r²SCAN run on hexagonal Ga₂Mo₄C₃ (space group P-6m2, #187) finished: B0 = 236 GPa
PBEsol run on hexagonal Th₃Ca₂Ge₃ (space group P6₃/mcm, #193), (11-22)-oriented surface finished: specific surface energy = 1.02 J m-2
r²SCAN run on cubic B₂O₃ (space group I-43d, #220) finished: B0 = 6 GPa [lab value: B2O3 (amorphous): bulk modulus 12.1 GPa (293 K)]
the study of a defect (r²SCAN, against HSE06's band edges) run on AlTiTaO6 (space group P42nm), interstitial F finished: energy of formation of the defect with the Fermi energy at the gap centre, in the growth limit that favours it = 3.16 eV, mid-gap formation enthalpy ΔHf of the F interstitial (Δμ_F = 0 relative to the element) = 0.26 eV
r²SCAN+rVV10 run on cubic Sn₅In₁₂Te₁₂ (space group I-43m, #217) finished: B0 = 30 GPa
r²SCAN run on cubic Zr₆ScN₈ (space group Fm-3m, #225) finished: magnetic moment = 0.00 μB per atom
r²SCAN+U run on orthorhombic MnBa₂O₃ (space group Pnma, #62) finished: B0 = 75 GPa
r²SCAN run on MnIr3PtGa3 (space group I41/amd) finished: volume = 14.1 A^3/atom
HSE06 run on tetragonal SrBa₂Ge₂O₇ (space group I4/mmm, #139) finished: calculated band-gap energy = 3.16 eV
PBEsol run on orthorhombic Sc₃C₂ (space group Fddd, #70), (115)-oriented surface finished: WF = 2.69 eV
r²SCAN+rVV10 run on trigonal CoTlTe₂ (space group P-3m1, #164) finished: volume = 25.2 A^3/atom
HSE06 run on tetragonal In₇NaAs₆Te₂ (space group P-4m2, #115) finished: calculated band-gap energy = 0.58 eV
r²SCAN run on Li2Ni3Al2 (space group I4/mmm), (001) surface, no spin finished: WF = 2.65 eV
r²SCAN+rVV10 run on tetragonal Be₄TeSe₃ (space group I-42m, #121) finished: D_calc = 4.54 g/cm^3, energy relative to the most stable decomposition products = 27 meV per atom, cohesive energy = 4.07 eV atom⁻¹
r²SCAN+U run on triclinic V₆AlMg₇LiO₁₅ (space group P1, #1) finished: calculated band-gap energy = 2.35 eV
r²SCAN run on tetragonal SnZrZn₁₂Ba₁₂S₂₈ (space group I4/m, #87), (110)-oriented surface finished: specific surface energy = 0.57 J m-2
r²SCAN run on rhombohedral Au₃CaNa₂As₃ (space group R-3c, #167) finished: heat of formation = -0.57 eV atom⁻¹
PBEsol run on orthorhombic CuIrMg (space group Imma, #74) finished: B0 = 158 GPa
HSE06 run on triclinic RbH₂N₃O₉ (space group P1, #1) finished: calculated minimum vertical gap between the valence and conduction bands = 4.80 eV, bandgap calculated with spin–orbit coupling (SOC) = 4.80 eV
HSE06 run on orthorhombic ZrO₂ (space group Pbca, #61) finished: calculated minimum vertical gap between the valence and conduction bands = 5.20 eV [lab value: ZrO2 (monoclinic, P21/c): smallest direct gap 5.3 eV (electron energy loss spectroscopy)]
r²SCAN+rVV10 run on trigonal InZrNaB (space group P-3m1, #164) finished: D_calc = 5.13 g/cm^3, energy relative to the most stable decomposition products = 102 meV per atom, cohesive energy = 4.48 eV atom⁻¹, electronic density of states at the Fermi level N(EF) = 0.44 per eV per atom
HSE06 run on hexagonal Ag₃YSi₂O₇ (space group P6₃/m, #176) finished: calculated minimum vertical gap between the valence and conduction bands = 2.96 eV
r²SCAN+D4 run on trigonal Ta₄GaSe₉ (space group P3m1, #156) finished: magnetic moment = 0.00 μB per atom
r²SCAN run on trigonal PbCdHgZr₅B₈ (space group P3m1, #156) finished: weighted surface energy γ̄ (Wulff shape) = 0.90 J m-2, area fraction of the dominant facet family in the Wulff shape = 72 %, equilibrium morphology flatness = 4.86, elongation of the Wulff shape = 1, particle sphericity from the Wulff construction = 0.62, formation energy ΔEf for a 5 nm crystallite = -0.656 eV atom⁻¹
r²SCAN run on CaBe(PO4)(OH) (space group P21/c) finished: heat of formation = -2.71 eV atom⁻¹
DD-RSH-CAM with spin-orbit coupling run on trigonal Cd₂HgF₆ (space group P-3m1, #164) finished: calculated difference between the lowest direct and fundamental band gaps (E_dir − Eg) in DD-RSH-CAM = 0.00 eV
r²SCAN run on TiNb2B6 (space group R-3m) finished: calculated band-gap energy = 0.00 eV
r²SCAN run on tetragonal RuCoCaSi₂ (space group P4/nmm, #129) finished: average energy of a set of vacancies = 2.32 eV
r²SCAN+D4 run on hexagonal Al₂Sc₂Te₅ (space group P6₃/mmc, #194) finished: shear elastic modulus = 16 GPa, modulus of elasticity = 40 GPa
r²SCAN run on orthorhombic RhLuO₃ (space group Pca2₁, #29) finished: heat of formation = -2.27 eV atom⁻¹ [lab value: RhLuO3 (Pnma): formation enthalpy -1180 kJ/mol (at 298 K, by a solid-electrolyte electrochemical cell)]
RPBE run on hexagonal Bi₃La₅ (space group P6₃/mcm, #193), (0001)-oriented surface finished: RPBE molecular adsorption energy of N₂ = -3.14 eV
r²SCAN+U run on monoclinic WCu₃La₄O₁₂ (space group P2₁/c, #14) finished: volume = 12.9 A^3/atom